Within PBEsol, the Fe-Pt-Ni compound Fe$_8$PtNi$_3$ [P$\bar{3}$m1] (+0.75% uniaxial strain along [0001]) is found to have a cell volume per atom of 11.6 Å^3/atom.
Within r2SCAN, the Ti-Ta-Cu compound TiTaCu$_6$ [Pmm2] is found to have a cell volume per atom of 12.9 Å^3/atom.
Within PBEsol, γ-TiCu [P4/nmm] (+0.75% biaxial strain in the (110) plane) is found to have a cell volume per atom of 14.0 Å^3/atom. When unstrained TiCu (P4/nmm) is measured, the volume is 14.22 Å³/atom (diffraction).
Within r2SCAN, ordered CdSe$_{0.5}$S$_{0.25}$Te$_{0.25}$ [Pmm2] (-3% uniaxial strain along [100]) is found to have a cell volume per atom of 29.1 Å^3/atom.
GaN$_5$O$_{14}$ [I$\bar{4}$] (at 3 GPa) was studied in rev-vdW-DF2, where its cell volume per atom equals 10.8 Å^3/atom. Measurements on GaN5O14 (C2) at ambient pressure find a volume of 12.78 Å³/atom (173 K, diffraction).
Within PBE, NbPtSe$_2$Te$_2$ [P2/m] is found to have a cell volume per atom of 26.8 Å^3/atom.
Within PBEsol+D3(BJ), In$_2$BPSb$_2$ [P3m1] is found to have a cell volume per atom of 24.9 Å^3/atom.
Mn$_2$GaSi (manganese gallium silicide) [Pmn2$_1$] (no spin) was studied in PBE, where its cell volume per atom equals 12.3 Å^3/atom.
the Li-Sn compound Li$_5$Sn$_7$ [I4mm] was studied in vdW-DF, where its cell volume per atom equals 24.8 Å^3/atom.
Within PBE+D3, In$_2$AlSb$_3$ (indium aluminum antimonide) [P3m1] is found to have a cell volume per atom of 33.9 Å^3/atom.
In$_3$GaAl$_2$N$_6$ (indium gallium aluminum nitride) [P3m1] (+1.5% biaxial strain in the (10-10) plane) was studied in PBEsol, where its cell volume per atom equals 13.3 Å^3/atom.
Within PET-OMat-S+D3(BJ) (machine-learned potential), ordered Sc$_{0.8}$In$_{0.2}$N [C2/m] (+1.6% uniaxial strain along [001]) is found to have a cell volume per atom of 11.6 Å^3/atom.
Within PBEsol, BaCuO$_2$ (barium copper oxide) [Cmcm] is found to have a cell volume per atom of 16.1 Å^3/atom.
Fe$_9$Pt$_2$Ge (iron platinum germanide) [Cmmm] (-1% uniaxial strain along [100]) was studied in PBE, where its cell volume per atom equals 12.6 Å^3/atom.
Within PET-OMat-S (machine-learned potential), InBN$_2$ [P3m1] is found to have a cell volume per atom of 10.8 Å^3/atom.
Within SCAN, C3Si5 [Cmm2] is found to have a cell volume per atom of 12.2 Å^3/atom.
Within PET-OMAD-S+D3(BJ) (machine-learned potential), zinc blende InN is found to have a cell volume per atom of 15.2 Å^3/atom. In experiments on InN (P63mc), the volume is 15.39 Å³/atom (diffraction).
GaAlBAs$_3$ [P3m1] (-0.8% biaxial strain in the (0001) plane) was studied in SevenNet-0 (machine-learned potential), where its cell volume per atom equals 19.8 Å^3/atom.
Within PBE, FeCoNi$_2$B$_4$ (iron cobalt nickel boride) [Pm] (-1.2% uniaxial strain along [100]) is found to have a cell volume per atom of 7.9 Å^3/atom.
the Ru-Al compound RuAl$_2$ [I4/mmm] (at 15 GPa) was studied in LDA, where its cell volume per atom equals 12.5 Å^3/atom.
Within BLYP, NiAl7 [P-6m2] (+1.5% biaxial strain in the (0001) plane) is found to have a cell volume per atom of 17.0 Å^3/atom.
Within LDA, Na$_2$CoGaO$_4$ (sodium cobalt gallium oxide) [P$\bar{3}$m1] (at 20 GPa) is found to have a cell volume per atom of 8.5 Å^3/atom.
Sr$_2$ZrRuO$_6$ (strontium zirconium ruthenium oxide) [P4/mmm] was studied in LDA (remark: doubtful), where its cell volume per atom equals 12.7 Å^3/atom.
Within PBEsol, In$_7$Te$_{10}$ (indium telluride) [R32] (-1.2% biaxial strain in the (11-20) plane) is found to have a cell volume per atom of 34.9 Å^3/atom. Experimentally, unstrained In7Te10 (R32) has a volume of 35.52 Å³/atom (diffraction).